First-principles data

## Ga3PAs2 in Cm, -2% uniaxial strain along [010]
GFN1-xTB (tight binding) results
remark: without LO-TO splitting
highest optical phonon frequency at Γ: 322 cm-1

## TiZrHf2O8 in P-42m, #111, biaxially strained by +0.75% in the (001) plane
PET-OMat-S (machine-learned potential) results
remark: without LO-TO splitting
highest optical phonon frequency at Γ: 719 cm-1

## layered CoLiO2 in R-3m, #166, biaxially strained by +3% in the (0001) plane
r²SCAN results
remark: without LO-TO splitting
highest optical phonon frequency at Γ: 584 cm-1
measured: unstrained CoLiO2 (rhombohedral layered, R-3m): highest zone-centre phonon = 595 cm⁻¹ (Raman spectroscopy)

## GeSi2O6 in C2, #5, +1% [001] uniaxial strain
PET-OMAD-S (machine-learned potential) results
remark: without LO-TO splitting
highest optical phonon frequency at Γ: 1089 cm-1

## Ga8SeS7 in P3m1, #156
PET-OMAD-S+D3(BJ) (machine-learned potential) results
remark: without LO-TO splitting
highest optical phonon frequency at Γ: 363 cm-1

## h-ScN in P6_3/mmc, #194
PET-OMAD-S (machine-learned potential) results
remark: without LO-TO splitting
highest optical phonon frequency at Γ: 508 cm-1
measured: ScN (Fm-3m): highest zone-centre phonon = 340.7 cm⁻¹ (film, spectroscopic ellipsometry)

## GaAlPSb in Pmm2
GGA-PBE results
remark: without LO-TO splitting
highest optical phonon frequency at Γ: 380 cm-1

## NbP in I4_1md, #109, biaxially strained by +1% in the (001) plane
r²SCAN results
remark: without LO-TO splitting
highest optical phonon frequency at Γ: 387 cm-1
measured: unstrained NbP (I41md): highest zone-centre phonon = 391 cm⁻¹ (single crystal, Raman at room temperature)